{"formula": "titania", "sg": "P42/nmc", "experiment": "TiO2 (P42/mnm): highest zone-centre phonon = 828 cm⁻¹ (300 K, polarised Raman)", "xc": "vdW-DF-cx", "remark": "without LO-TO splitting", "maximum zone-center phonon frequency (no LO-TO splitting) [cm^-1]": 679}
{"formula": "CdZn2Te3", "sg": "Cm", "case": "ordered, space group Cm, 44% unlike pairs", "xc": "PET-OMat-S (machine-learned potential)", "remark": "without LO-TO splitting", "maximum zone-center phonon frequency (no LO-TO splitting) [cm^-1]": 174}
{"formula": "AlBN2", "sg": "P3m1", "case": "uniaxial strain ∥ [0001]: -1.2%", "xc": "DFT-PBEsol", "remark": "without LO-TO splitting", "maximum zone-center phonon frequency (no LO-TO splitting) [cm^-1]": 1042}
{"formula": "CsCl-type MgPd", "case": "uniaxial strain ∥ [001]: +3%", "xc": "DFT (r2SCAN)", "remark": "without LO-TO splitting", "maximum zone-center phonon frequency (no LO-TO splitting) [cm^-1]": 252}
{"formula": "Cs2OsBr6", "sg": "Fm-3m", "xc": "DFT-PBEsol", "remark": "without LO-TO splitting", "maximum zone-center phonon frequency (no LO-TO splitting) [cm^-1]": 218}
{"formula": "Na5LiS6", "sg": "Amm2", "xc": "DFT-PBEsol", "remark": "without LO-TO splitting", "maximum zone-center phonon frequency (no LO-TO splitting) [cm^-1]": 475}
{"formula": "Al3GaO6", "sg": "Cm", "xc": "PET-OMAD-S (machine-learned potential)", "remark": "without LO-TO splitting", "maximum zone-center phonon frequency (no LO-TO splitting) [cm^-1]": 794}
{"formula": "Ge2SSe", "sg": "R-3m", "xc": "DFT-PBE", "remark": "without LO-TO splitting", "maximum zone-center phonon frequency (no LO-TO splitting) [cm^-1]": 191}
{"formula": "PdPtSbPb", "sg": "P3m1", "xc": "PET-MAD-S 1.6 (machine-learned potential)", "remark": "without LO-TO splitting", "maximum zone-center phonon frequency (no LO-TO splitting) [cm^-1]": 188}
{"formula": "VTe2", "case": "sheet", "xc": "DFT-PBE", "remark": "without LO-TO splitting", "maximum zone-center phonon frequency (no LO-TO splitting) [cm^-1]": 289}
{"formula": "α-titanium", "case": "+5.4% [0001]/[1-100] shear strain", "xc": "revPBE", "remark": "doubtful: differences from other cells or methods may come from unequal k-meshes, smearings or other settings; without LO-TO splitting", "maximum zone-center phonon frequency (no LO-TO splitting) [cm^-1]": 184}
{"formula": "Ge5C3", "sg": "P-43m", "xc": "PET-OMat-S (machine-learned potential)", "remark": "without LO-TO splitting", "maximum zone-center phonon frequency (no LO-TO splitting) [cm^-1]": 596}
{"formula": "chalcopyrite copper indium diselenide", "case": "uniaxial strain ∥ [001]: -3%", "experiment": "unstrained CuInSe2 (I-42d): highest zone-centre phonon = 212 cm⁻¹ (unpolarised far-infrared reflectivity)", "xc": "revPBE+D3", "remark": "without LO-TO splitting", "maximum zone-center phonon frequency (no LO-TO splitting) [cm^-1]": 225}
{"formula": "SiGe", "sg": "Pmma", "case": "-1.6% uniaxial strain along [001]", "experiment": "Si0.5Ge0.5 (diamond-type random alloy, Fd-3m): highest zone-centre phonon = 490 cm⁻¹ (film, 300 K, Raman scattering)", "xc": "DFT-PBEsol", "remark": "without LO-TO splitting", "maximum zone-center phonon frequency (no LO-TO splitting) [cm^-1]": 484}
{"formula": "Mg2PI", "sg": "R3m", "xc": "vdW-DF-cx", "remark": "without LO-TO splitting", "maximum zone-center phonon frequency (no LO-TO splitting) [cm^-1]": 396}
{"formula": "SrAl4", "sg": "I4/mmm", "case": "+1.6% biaxial strain in the (100) plane, other dimensions held", "xc": "PET-MAD-S 1.6 (machine-learned potential)", "remark": "without LO-TO splitting", "maximum zone-center phonon frequency (no LO-TO splitting) [cm^-1]": 334}
{"formula": "rock-salt sodium bromide", "sg": "Fm-3m", "case": "(001) in-plane biaxial strain of +2.4%", "experiment": "NaBr (Fm-3m): highest zone-centre phonon = 135 cm⁻¹ (film, far-infrared transmission)", "xc": "DFT-PBE", "remark": "without LO-TO splitting", "maximum zone-center phonon frequency (no LO-TO splitting) [cm^-1]": 142}
{"formula": "GeSi2O6", "sg": "C2", "case": "+1.5% shear strain between [010] and [100]", "xc": "rigid-ion Morse (force field)", "remark": "without LO-TO splitting", "maximum zone-center phonon frequency (no LO-TO splitting) [cm^-1]": 1049}
{"formula": "KLi2PS4", "sg": "I-42m", "xc": "DFT-PBE", "remark": "without LO-TO splitting", "maximum zone-center phonon frequency (no LO-TO splitting) [cm^-1]": 519}
{"formula": "YAl4N5", "sg": "C2/m", "xc": "DFT-PBEsol", "remark": "without LO-TO splitting", "maximum zone-center phonon frequency (no LO-TO splitting) [cm^-1]": 737}
{"formula": "Pb3SnTi2O9", "sg": "Cmmm", "xc": "SevenNet-l3i5+D3(BJ) (machine-learned potential)", "remark": "without LO-TO splitting", "maximum zone-center phonon frequency (no LO-TO splitting) [cm^-1]": 760}
{"formula": "Hf2NbMoN4", "sg": "P3m1", "xc": "PET-OMat-S (machine-learned potential)", "remark": "without LO-TO splitting", "maximum zone-center phonon frequency (no LO-TO splitting) [cm^-1]": 482}
{"formula": "Li2PbNP", "sg": "P4/mmm", "xc": "PET-OMat-S (machine-learned potential)", "remark": "without LO-TO splitting", "maximum zone-center phonon frequency (no LO-TO splitting) [cm^-1]": 576}
{"formula": "BiAsSe2Te", "sg": "R3m", "case": "cell parameters taken from BiSbSe2Te", "xc": "PBE+D3(BJ)", "remark": "without LO-TO splitting", "maximum zone-center phonon frequency (no LO-TO splitting) [cm^-1]": 183}
{"formula": "Na2CuNbO4", "sg": "P-6m2", "xc": "MACE-MPA-0 (machine-learned potential)", "remark": "without LO-TO splitting", "maximum zone-center phonon frequency (no LO-TO splitting) [cm^-1]": 765}
{"formula": "arsenic selenide", "case": "2D form, uniaxial ε = -1.6% along the shortest lattice translation", "xc": "DFT-PBEsol", "remark": "without LO-TO splitting", "maximum zone-center phonon frequency (no LO-TO splitting) [cm^-1]": 289}
{"formula": "ZnInGaO4", "sg": "R3m", "xc": "SevenNet-l3i5+D3(BJ) (machine-learned potential)", "remark": "without LO-TO splitting", "maximum zone-center phonon frequency (no LO-TO splitting) [cm^-1]": 617}
{"formula": "GaAlN2", "sg": "R3m", "case": "(0001) in-plane biaxial strain of +1%", "xc": "DFT-PBE", "remark": "without LO-TO splitting", "maximum zone-center phonon frequency (no LO-TO splitting) [cm^-1]": 685}
{"formula": "Cu2In2SSe3", "sg": "C2", "xc": "PET-OMAD-S (machine-learned potential)", "remark": "without LO-TO splitting", "maximum zone-center phonon frequency (no LO-TO splitting) [cm^-1]": 290}
{"formula": "Y2SSe2", "sg": "P-6m2", "xc": "PET-OMat-S (machine-learned potential)", "remark": "without LO-TO splitting", "maximum zone-center phonon frequency (no LO-TO splitting) [cm^-1]": 363}
{"formula": "MgZn5O6", "sg": "Cm", "xc": "SevenNet-0 (machine-learned potential)", "remark": "without LO-TO splitting", "maximum zone-center phonon frequency (no LO-TO splitting) [cm^-1]": 549}
{"formula": "Au3Cd", "sg": "Pm-3m", "xc": "SCAN", "remark": "without LO-TO splitting", "maximum zone-center phonon frequency (no LO-TO splitting) [cm^-1]": 145}